{"compound": "monoclinic P2S3", "space_group": "P21/c", "method": "r²SCAN+rVV10", "average volume per atom [A^3/atom]": 22.8}
{"compound": "tetragonal GePoO4", "space_group": "I41/a", "method": "r2SCAN meta-GGA", "average volume per atom [A^3/atom]": 11.8}
{"compound": "tetragonal TiWN2", "space_group": "P4/mmm", "method": "r2SCAN meta-GGA", "average volume per atom [A^3/atom]": 9.8}
{"compound": "orthorhombic Li3CuS8", "space_group": "P21212", "method": "r2SCAN meta-GGA", "average volume per atom [A^3/atom]": 17.2}
{"compound": "Nb2VBi", "space_group": "P42/mmc", "method": "r2SCAN meta-GGA", "average volume per atom [A^3/atom]": 18.4}
{"compound": "orthorhombic CsCuO", "space_group": "Cmcm", "method": "r²SCAN+U", "average volume per atom [A^3/atom]": 25.9, "experiment": "volume 25.60 Å³/atom (diffraction)"}
{"compound": "monoclinic InNbO4", "space_group": "P2/c", "method": "r²SCANh", "average volume per atom [A^3/atom]": 12.0, "experiment": "volume 11.96 Å³/atom (diffraction)"}
{"compound": "tetragonal Pb5Ti6SnO18", "space_group": "P4mm", "method": "HSE06 hybrid DFT", "average volume per atom [A^3/atom]": 13.6}
{"compound": "rhombohedral KLa5Ti5O18", "space_group": "R3", "method": "GGA-PBEsol", "average volume per atom [A^3/atom]": 12.0}
{"compound": "tetragonal CdFe2F6", "space_group": "P42/mnm", "method": "r²SCAN+U", "average volume per atom [A^3/atom]": 13.2}
{"compound": "tetragonal CuAuAl2Te4", "space_group": "I-42m", "method": "HSE06 hybrid DFT", "average volume per atom [A^3/atom]": 28.7}
{"compound": "Cs2LiTaO4", "space_group": "Cmc21", "method": "r²SCANh", "average volume per atom [A^3/atom]": 20.4}
{"compound": "chalcopyrite MgGeP2", "method": "r2SCAN meta-GGA", "average volume per atom [A^3/atom]": 22.0}
{"compound": "monoclinic ordered Mg0.5Cd0.5Sb", "space_group": "P21/c", "method": "r²SCANh", "average volume per atom [A^3/atom]": 28.8}
{"compound": "monoclinic Sr2YSb3Te8", "space_group": "C2/m", "method": "r²SCAN+rVV10", "average volume per atom [A^3/atom]": 36.6}
{"compound": "rhombohedral MgNiPt2O6", "space_group": "R3", "method": "r²SCAN+U", "average volume per atom [A^3/atom]": 10.5}
{"compound": "CuAs2", "space_group": "P21/c", "method": "HSE06 hybrid DFT", "average volume per atom [A^3/atom]": 19.7}
{"compound": "hexagonal HfBeSi", "space_group": "P-6m2", "method": "r²SCAN+rVV10", "average volume per atom [A^3/atom]": 13.9}
{"compound": "monoclinic CaSnTe2", "space_group": "C2/m", "method": "r²SCAN+rVV10", "average volume per atom [A^3/atom]": 32.2}
{"compound": "Ga3B17N18", "space_group": "Amm2", "method": "HSE06 hybrid DFT", "average volume per atom [A^3/atom]": 17.7}
{"compound": "rhombohedral LaBi2Te4I", "space_group": "R3m", "method": "optB86b-vdW", "average volume per atom [A^3/atom]": 37.7}
{"compound": "Be2AlPN4", "space_group": "I-4", "method": "HSE06 hybrid DFT", "average volume per atom [A^3/atom]": 8.3}
{"compound": "hexagonal MgS", "space_group": "P63mc", "method": "r2SCAN meta-GGA", "average volume per atom [A^3/atom]": 22.7, "experiment": "MgS (Fm-3m): volume 17.61 Å³/atom (diffraction)"}
{"compound": "monoclinic Rb3Cd7TlIn3Sb13", "space_group": "Cm", "method": "r²SCAN+rVV10", "average volume per atom [A^3/atom]": 32.9}